Simulation summary

Formula  Symmetry  System  Functional  Remark  Result  measured
triclinic ordered In0.5Ga0.5Se  P-1, No. 2  -  DFT-PBEsol  doubtful  average high-frequency dielectric constant 13.46; mean long-wavelength refractive index 3.669  -
rhombohedral CdTe  R3m, No. 160  -  r2SCAN+D4  doubtful  average high-frequency dielectric constant 7.412; mean long-wavelength refractive index 2.723  CdTe (F-43m): electronic permittivity 7.21, refractive index 2.67 (at 2000 nm)
trigonal Pb2SnSSe2  P-3m1, No. 164  -  TPSSh  -  calculated min. direct gap 0.433 eV  -
rhombohedral Ti2BTe  R-3m, No. 166  -  DFT-r2SCAN  -  DOS near EF (about ±0.2 eV) 0.585 states/eV per atom; average electron speed at the Fermi level 3.612 10⁵ m/s; directionally averaged bare plasma frequency 3.806 eV; basal-plane Drude plasma energy ħω_p 4.475 eV; c-axis Drude plasma frequency 1.845 eV; direction-averaged ρλ 13.45 10⁻¹⁶ Ω m²  -
Cu2CdSiS2Se2  Fmm2  at 2 GPa  DFT-HSE06  -  maximum first-shell Cd–neighbour separation r_max 2.613 Å; (V − V0)/V0 -2.749 %  -
chalcopyrite AgAlSe2  I-42d  +1% uniaxial strain along [100]  DFT-PBEsol  -  min. optical phonon freq. at Γ (imag. as negative) 24.31 cm-1  -
orthorhombic InSbS3  Cmc2_1, No. 36  +2.4% uniaxial deformation along [010], cell otherwise fixed  PBE0  -  calculated min. direct gap 2.344 eV  -
tetragonal Ba2SrRuO6  I4/m, No. 87  (001) biaxial strain, ε∥ = -1.5%, ε⊥ = 0  PET-OMat-S (machine-learned potential)  not the ground state; without LO-TO splitting  top zone-centre optical mode 712 cm-1  -
trigonal In4NP2Sb  P3m1, No. 156  -  PET-OMat-S (machine-learned potential)  -  min. optical phonon freq. at Γ (imag. as negative) 28.52 cm-1  -
Cu6TaVTe8  P-4m2  -  DFT-PBEsol  -  electron effective mass 1.11 m0  -
trigonal Cd5SnS5Te  P3m1, No. 156  at the lattice parameters of Pb5SnS5Te  MACE-MPA-0 (machine-learned potential)  without LO-TO splitting  top zone-centre optical mode 257 cm-1  -
cubic Ba2MnTeO6  Fm-3m, No. 225  -  DFT-PBEsol  not the ground state  min. optical phonon freq. at Γ (imag. as negative) 104.3 cm-1  -
rhombohedral Sr3CdIn6O12Te  R3m, No. 160  -  DFT-PBEsol  -  electron effective mass 0.34 m0  -
rhombohedral Ga2Al2BAs5  R3m, No. 160  -  PET-OMat-S+D3(BJ) (machine-learned potential)  -  formation energy from the elements -0.16 eV per atom  -
tetragonal NaLiTe  P4_2/mmc, No. 131  -  TPSS  -  volume per atom 28.5 Å^3/atom  NaLiTe (Pnma): volume 25.07 Å³/atom (diffraction)
tetragonal Au2CuZn  P4/mmm, No. 123  -  DFT-r2SCAN  -  formation energy from the elements -0.14 eV per atom  -
monoclinic Rb2TlInO4  P2/m, No. 10  (010)-plane biaxial strain: -1%  MACE-MPA-0 (machine-learned potential)  -  volume per atom 16.6 Å^3/atom  -
trigonal Ga2Al2N3P  P3m1, No. 156  +2.4% uniaxial deformation along [1-100], cell otherwise fixed  DFT-HSE06  -  calculated band gap 0.00 eV  -
monoclinic Ga2AlInAs3Sb  Cm, No. 8  (100)-plane biaxial strain: +1%  DFT-PBEsol  without LO-TO splitting  top zone-centre optical mode 341 cm-1  -
hexagonal HfZrCS  P6_3mc, No. 186  -  DFT-r2SCAN  -  cell length a 3.402 Å; lattice constant c 12.12 Å; volumetric mass density 8.580 g/cm³; mean distance to the closest neighbouring atom 2.389 Å  -
orthorhombic WMoRu4Rh2  Amm2, No. 38  -  DFT-HSE06  doubtful: it includes the strain energy of another functional's geometry  formation energy from the elements -0.23 eV per atom  -
orthorhombic Zr2Ti2PdPt3Si4  Fmm2, No. 42  -  r2SCAN+D3(BJ)  -  electron effective mass 0.62 m0  -
orthorhombic ZnGaNO  Pca2_1, No. 29  -  DFT-PBEsol  doubtful  average high-frequency dielectric constant 5.420; mean long-wavelength refractive index 2.328  -
rhombohedral InGaZnO4  R3m, No. 160  +2% uniaxial deformation along [0001], cell otherwise fixed  r2SCAN+D4  -  energy difference ΔE with respect to the unstrained lattice 3.909 meV/atom; uniaxial stress (tension positive) 5.339 GPa  -
Na4H2O2BrCl  Pm  -3% uniaxial strain along [010], other dimensions held  CAM-B3LYP  without LO-TO splitting  top zone-centre optical mode 3823 cm-1  -
orthorhombic PdAuCuIn  Pmmm, No. 47  -  PET-OMat-S (machine-learned potential)  without LO-TO splitting  top zone-centre optical mode 178 cm-1  -
tetragonal Y2AgGa  P4/mmm, No. 123  at the lattice parameters of Y2CuGa  HISS  -  DOS near EF (about ±0.2 eV) 0.459 states/eV per atom; average electron speed at the Fermi level 5.135 10⁵ m/s  -
trigonal Cs2La2SSe3  P3m1, No. 156  (0001)-plane biaxial strain: +0.75%  DFT-r2SCAN  -  min. optical phonon freq. at Γ (imag. as negative) 31.23 cm-1; average high-frequency dielectric constant 4.683; mean long-wavelength refractive index 2.164; birefringence Δn (ne − no) -0.189  -
hexagonal SrPt2Cu3  P6/mmm, No. 191  -  DFT-PBEsol  -  resistivity ρ at 300 K 11.8 μΩ-cm  -
BaSrTe2  R3m  -  DFT-PBEsol  -  elastic constant C13 21.13 GPa; elastic constant C33 67.57 GPa; elastic constant C44 21.87 GPa; Voigt-Reuss-Hill Poisson ratio ν_VRH 0.275; polycrystalline longitudinal sound velocity 3.316 km s⁻¹; aggregate shear-wave velocity VS 1.848 km s⁻¹  -
monoclinic ScBiSb2Se2Te4  Pm, No. 6  (010)-plane biaxial strain: +1.5%  r2SCAN+D3(BJ)  -  min. optical phonon freq. at Γ (imag. as negative) 37.85 cm-1  -
monoclinic PbC2Si5  Cm, No. 8  -  DFT-r2SCAN  -  formation energy from the elements 0.44 eV per atom  -